DFT results

Calculations on NaAgClBr in R3m with PBE+D3 (remark: without LO-TO splitting) yield a highest zone-center phonon of 175 cm-1.

With HSE03, we obtain for YInN$_{2}$ in P4/nmm a computed smallest direct gap of 1.641 eV.

With PW91, we obtain for antiperovskite Mn$_{3}$ZnC in Pm$\bar{3}$m (spins alternating (111) planes) a density of states within about 0.4 eV of the Fermi level of 0.914 states/eV per atom and a largest spin moment on one atom of 1.867 μB. In experiments on Mn3ZnC (Pm-3m), the ordered moment is 1.3 μB (powder, for Mn, 295 K, neutron diffraction).

Calculations on MnCoPd$_{3}$Ni$_{3}$ in P4mm (+2% uniaxial strain along [001]) with DFT-PBE yield a mean transverse strain of -0.711 %.

Calculations on a free-standing 2D crystal of TaMoTe$_{4}$ with r²SCAN+rVV10 yield a work function of 5.11 eV.

With DFT-r2SCAN, we obtain for HfTi$_{2}$V$_{2}$N$_{5}$ in R$\bar{3}$m (+1.6% uniaxial strain along [0001]) a density of states within about 0.2 eV of the Fermi level of 0.494 states/eV per atom, an energy relative to the unstrained cell of 2.718 meV/atom and a uniaxial stress, positive in tension of 5.721 GPa.

Calculations on GeHfO$_{3}$ in Amm2 with MACE-MPA-0 (machine-learned potential) yield a lowest optical phonon at the zone centre (negative if imaginary) of -239.3 cm⁻¹.

With PET-MAD-S 1.6 (machine-learned potential), we obtain for Mg$_{5}$Se$_{4}$Te in I$\bar{4}$m2 (remark: without LO-TO splitting) a highest zone-center phonon of 326 cm-1.

Calculations on CSi$_{7}$ in Cm with DFT-PBEsol yield a density of 2.517 g/cm³, a mean distance to the nearest neighbour of 2.130 Å, a lattice constant a of 12.14 Å, a lattice constant b of 3.630 Å, a lattice constant c of 6.345 Å and a β of the conventional cell of 100.1 °.

With MACE-MPA-0+D3(BJ) (machine-learned potential), we obtain for W3MoSe6Te2 in P3m1 (-0.75% biaxial strain in the (0001) plane) a volume of 21.3 Å³/atom.

Calculations on rock-salt RbCl in Fm-3m with DFT-r2SCAN yield a lattice constant a of 6.611 Å, a density of 2.780 g/cm³, a mean distance to the nearest neighbour of 3.305 Å, a shortest distance from Cl to its first shell of neighbours of 3.305 Å and a longest distance from Cl to its first shell of neighbours of 3.305 Å. In experiments on it, a = 6.59 Å (293 K, X-ray back-reflection) and the density is 2.818 g/cm³ (rock salt, 298 K, X-ray density).

With PBE+D3(BJ), we obtain for ZrMoSe$_{2}$Te$_{2}$ in Cm a volume of 23.9 Å³/atom.